Computed values

r2SCAN gives YScInN3 [P3m1] a bulk elastic modulus of 186 GPa.

PBE predicts that Cr4GaAlC2 [P-6m2] (+0.5% biaxial strain in the (0001) plane) has an average DOS within approximately ±0.2 eV of the Fermi level of 0.859 states/eV per atom, a strain-induced change in total energy of 0.628 meV per atom and a mean biaxial stress (tension positive) of 1.724 GPa.

PBE gives CuZnO2 [P-4m2] a speed of sound (longitudinal, polycrystalline) of 5.462 km/s, a speed of sound (shear waves, polycrystal) of 2.273 km/s and a Debye temperature from elastic wave velocities of 334.1 K.

PBE predicts that Ba2LaNbS6 [C2/m] (-0.8% biaxial strain in the (001) plane) has a hole effective mass mh* harmonically averaged over directions of 1.541 m_e, a strain-induced change in total energy of 0.770 meV per atom and a mean biaxial stress (tension positive) of -0.515 GPa.

LDA gives Li2Ca [Fd-3m] an average DOS within approximately ±0.2 eV of the Fermi level of 0.865 states/eV per atom, a shear modulus (VRH average) of 7.86 GPa, a Hill Young's modulus EH of 20.57 GPa, a C11 of 26.99 GPa, a C12 of 13.52 GPa and a C44 of 8.70 GPa.

PW91 predicts that a two-dimensional structure of CrCl3 (chromium(III) chloride) (on the lattice of CrBr3) has a magnetization M of 0.75 μB per atom.

Experimentally, MoSSe (P3m1) has a highest zone-centre phonon of 442 cm⁻¹ (film, 1 layer, 10 K, Raman). PBE+D3(BJ) gives MoSSe [P-6m2] (at 1 GPa) (remark: without LO-TO splitting) a maximum zone-center phonon frequency (no LO-TO splitting) of 459 1/cm.

r2SCAN predicts that ordered Zr0.5Ti0.5Ge [Pmmn] (at 3 GPa) has an average DOS within approximately ±0.2 eV of the Fermi level of 0.345 states/eV per atom.

r2SCAN predicts that Li2InCd [Fm-3m] (remark: doubtful) has an average DOS within approximately ±0.2 eV of the Fermi level of 0.270 states/eV per atom and an average vF of 12.83 10⁵ m/s.

PBEsol gives marcasite-type ruthenium ditelluride [Pnnm] a lowest zone-center optical phonon frequency (negative if imaginary) of 101.6 1/cm.

PBE+D3(BJ) predicts that Mo3ReS8 [P-6m2] has a unit-cell edge length a of 3.146 angstrom, a unit-cell edge length c of 23.97 angstrom, a ρ of 5.904 g cm⁻³, an average nearest-neighbor distance ⟨dNN⟩ of 2.398 angstrom, a shortest bond length from S to its first coordination sphere of 2.395 angstrom and a distance from S to its farthest first-shell neighbor of 2.400 angstrom.

r2SCAN gives In [C2/m] (remark: doubtful: it includes the strain energy of another functional's geometry) an E − E(Pm-3m) of -45.84 meV per atom.

PBE gives RuMoN2 [P3m1] an average DOS within approximately ±0.2 eV of the Fermi level of 0.746 states/eV per atom and an average vF of 2.085 10⁵ m/s.

PBE predicts that BaNiSTe [Pmm2] has an average DOS within approximately ±0.2 eV of the Fermi level of 0.586 states/eV per atom.

LDA predicts that Fe6GaAs [P-6m2] (no spin) has an average DOS within approximately ±0.2 eV of the Fermi level of 2.459 states/eV per atom.

PBEsol predicts that Mg4Zn3O7 [Cm] (+3% uniaxial strain along [001], other dimensions held) has an electron effective mass of 0.27 m_e.

HSE06@PBE gives Ba2ZrPbO6 [P4/mmm] a calculated bandgap energy of 2.73 eV.

PET-OMAD-S+D3(BJ) (machine-learned potential) gives a two-dimensional structure of BiSbTe3 a lowest zone-center optical phonon frequency (negative if imaginary) of 42.50 1/cm.

PBE+SOC predicts that a two-dimensional structure of ordered In0.5Ga0.5Te (remark: doubtful) has a valence band maximum below the vacuum level of 4.91 eV.

PBEsol predicts that ordered In0.5Ga0.5As0.5P0.5 [Pmn2_1] has a unit-cell edge length a of 4.080 angstrom, a unit-cell parameter b of 8.154 angstrom, a unit-cell edge length c of 5.764 angstrom, a ρ of 5.030 g cm⁻³ and an average nearest-neighbor distance ⟨dNN⟩ of 2.423 angstrom.

PBE predicts that Li3Ag3Sn2 [Pmm2] (-4.5% biaxial strain in the (001) plane) has a distance from Li to its farthest first-shell neighbor of 3.106 angstrom and a strain component in the direction normal to (001) of 4.771 %.

In the lab, Si3N4 (P63/m) at ambient pressure shows a density of 3.2 g/cm³ (ceramic, hot-pressed, >95% Si3N4). PBE gives Si3N4 (silicon nitride) [P6_3/m] (at 20 GPa, started as P63/m) a ρ of 3.376 g cm⁻³, an average nearest-neighbor distance ⟨dNN⟩ of 1.703 angstrom and a shortest Si–X distance (X any atom) of 1.701 angstrom.

PBE gives TaW3Si8 [Pmmm] (+1% biaxial strain in the (001) plane) a distance from W to its farthest first-shell neighbor of 2.662 angstrom and a strain component in the direction normal to (001) of -0.365 %.

Stillinger-Weber (force field) predicts that ordered HgS0.6Se0.4 [Cm] has a shear modulus (VRH average) of 21.85 GPa and a Hill Young's modulus EH of 58.58 GPa.

HSE06 predicts that ordered Sn0.5Si0.5P [P3m1] has a calculated bandgap energy of 1.35 eV.

PBE predicts that a sheet of WSTe (remark: doubtful) has a valence band maximum below the vacuum level of 4.31 eV.

LDA predicts that K5AgSe3 [P-62m] has a calculated lowest direct band-gap energy E_dir of 1.090 eV.

PBE gives Mg3Sn [Pm-3m] a bulk elastic modulus of 43 GPa.

Experiment gives unstrained ScAlO3 (Pnma) a volume of 9.30 Å³/atom (293 K, diffraction). PBEsol predicts that ScAlO3 (scandium aluminate) [R3m] (+2% uniaxial strain along [11-20]) has a V/N of 10.4 Å³/atom.

LAK predicts that a sheet of PbSnO2 (+4% biaxial strain in its plane) (remark: doubtful: the cell isn't fully relaxed) has a CBM depth below vacuum of 3.39 eV.

HSE06 predicts that AlInGa4P4As2 [Cm] has a calculated bandgap energy of 2.00 eV.

r2SCAN predicts that TaAl2 [Cmmm] has a V/N of 15.9 Å³/atom.